First-principles data

Task: estimate the mBJ result for ZnLu2O4 (Fd-3m).
Answer: theoretical band-gap energy 4.34 eV

Q: What does DFT (PBEsol) give for TiV2Ga4 (I4/mmm)?
A: The second-order elastic constant C33 is 257.4 GPa, the second-order elastic constant C44 is 95.19 GPa, the polycrystalline Poisson's ratio ν (Hill average) is 0.227, the longitudinal sound velocity vl (polycrystalline) is 6.239 km s⁻¹, the transverse acoustic velocity vT in polycrystalline form is 3.707 km s⁻¹ and the ΘD (elastic) is 501.9 K.

Task: estimate the BEEF-vdW result for AuCuIn2S4 (I-4) (remark: without LO-TO splitting).
Answer: highest phonon wavenumber at q = 0 (without LO–TO splitting) 296 cm^-1

Q: What does DFT-LDA give for IrAgCu2 (Pmm2)?
A: The theoretical band-gap energy is 0.00 eV.

Task: estimate the rVV10 result for Sb2OSe2 (C2/m).
Answer: lowest optical phonon frequency at Γ (imaginary shown as negative) 38.06 cm^-1

Q: What does DFT (PBEsol) give for ordered CdS0.75Te0.25 (Cm) (uniaxial strain ∥ [100]: -1%)?
A: The E_strained − E_unstrained is 0.369 meV per atom and the uniaxial tensile stress (negative in compression) is -0.437 GPa.

Task: estimate the PET-OMat-S (machine-learned potential) result for RuCuBi2O6 (R3) (remark: not the ground state).
Answer: atomic volume 14.0 Å³/atom

Q: What does DFT (PBEsol) give for Hf4AsC2S (P-6m2)?
A: The atomic volume is 15.0 Å³/atom.

Q: What does PBEsol+U give for BaHfV2O8 (P-3m1)?
A: The theoretical band-gap energy is 3.32 eV.

Task: estimate the DFT (PBEsol) result for InAlPAs (Pmm2) (+1% isotropic strain within the (001) plane).
Answer: E_strained − E_unstrained 1.400 meV per atom and average in-plane normal stress (+ tensile, − compressive) 0.940 GPa

Q: What does HSE06 hybrid DFT give for Sr2AlNbO6 (I4/m) (uniaxial strain ∥ [110]: +2.4%)?
A: The theoretical band-gap energy is 4.46 eV.

As measured, unstrained Sr3V2O8 (R-3m) has an optical gap of 3.75 eV (powder, diffuse reflectance edge).
Task: estimate the HSE06 hybrid DFT result for Sr3V2O8 (R-3m) (-3.6% isotropic strain within the (0001) plane).
Answer: theoretical band-gap energy 5.31 eV

Task: estimate the HSE06 hybrid DFT result for MgAl2GeO6 (R3).
Answer: theoretical band-gap energy 6.45 eV

Task: estimate the DFT (PBEsol) result for SrAg3Ga2 (P6/mmm).
Answer: atomic volume 20.2 Å³/atom

When TaNO (P21/c) is measured, the optical gap is 2.4 eV (at an unstated temperature, by diffuse reflectance).
Q: What does CAM-B3LYP give for β-TaNO?
A: The theoretical band-gap energy is 6.12 eV.

Task: estimate the r2SCAN meta-GGA result for Mg2Cd2HgTe5 (R3m).
Answer: CBM effective mass 0.10 mₑ

Q: What does DFT (PBEsol) give for MgZn2Sb2 (P-3m1)?
A: The D(E) averaged from about 0.2 eV below to about 0.2 eV above EF is 0.186 states/eV per atom.

Task: estimate the HSE06 hybrid DFT result for Cu2Ga2STe3 (C2) (+2% isotropic strain within the (001) plane).
Answer: lattice constant a 13.21 angstrom, lattice parameter b 6.028 angstrom, length of lattice vector c 5.785 angstrom, density ρ 5.482 g/cc, mean NN distance 2.455 angstrom and shortest Ga–neighbor distance in the first coordination shell 2.368 angstrom

Task: estimate the HSE06 hybrid DFT result for KNa2BN2 (I4/mmm).
Answer: atomic volume 15.3 Å³/atom

Q: What does DFT (PBEsol) give for InGa3S4 (Pm)?
A: The atomic volume is 20.7 Å³/atom.

Q: What does r2SCAN+D3(BJ)-ATM give for SnSiO4 (Pnc2)?
A: The atomic volume is 9.7 Å³/atom.

Q: What does r2SCAN meta-GGA give for SrHOBr (P6_3mc)?
A: The atomic volume is 20.2 Å³/atom.

Q: What does PET-OMAD-S (machine-learned potential) give for AgPbSb (F-43m)?
A: The B0 is 56 GPa.

In the lab, unstrained KAuSe2 (P4/mbm) shows a highest zone-centre phonon of 231 cm⁻¹ (far-infrared absorption).
Q: What does PET-MAD-S 1.6 (machine-learned potential) give for KAuSe2 (P4/mbm) (-3% biaxial strain in the (100) plane, other dimensions held) (remark: without LO-TO splitting)?
A: The highest phonon wavenumber at q = 0 (without LO–TO splitting) is 231 cm^-1.

Task: estimate the DFT (PBEsol) result for ZrGeO4 (Cmmm) (-2.25% biaxial strain in the (010) plane, other dimensions held).
Answer: E_strained − E_unstrained 25.09 meV per atom and average in-plane normal stress (+ tensile, − compressive) -16.84 GPa

Task: estimate the r2SCAN+D3(BJ)-ATM result for Na2AuCuSe2 (C2/m).
Answer: CBM effective mass 0.31 mₑ

Q: What does DFT (PBEsol) give for Hf4CN (Cmmm)?
A: The longitudinal sound velocity vl (polycrystalline) is 5.062 km s⁻¹, the transverse acoustic velocity vT in polycrystalline form is 2.840 km s⁻¹ and the ΘD (elastic) is 377.2 K.

Task: estimate the rVV10 result for Si2SeS3 (P-3m1).
Answer: atomic volume 19.6 Å³/atom

Q: What does r2SCAN meta-GGA give for Cu2MgGeS2Te2 (Fmm2) (remark: without LO-TO splitting)?
A: The highest phonon wavenumber at q = 0 (without LO–TO splitting) is 316 cm^-1.

Task: estimate the TASK result for YAgOTe (R-3m).
Answer: theoretical band-gap energy 1.19 eV

Task: estimate the r2SCAN meta-GGA result for BaAs2InS4 (I222) (at the lattice parameters of BaAu2InS4).
Answer: mean NN distance 2.616 angstrom and average As-site bond length (2 nearest neighbors) 2.567 angstrom

Q: What does DFT (PBEsol) give for La2InCuSi2 (P-6m2)?
A: The lowest optical phonon frequency at Γ (imaginary shown as negative) is -98.97 cm^-1.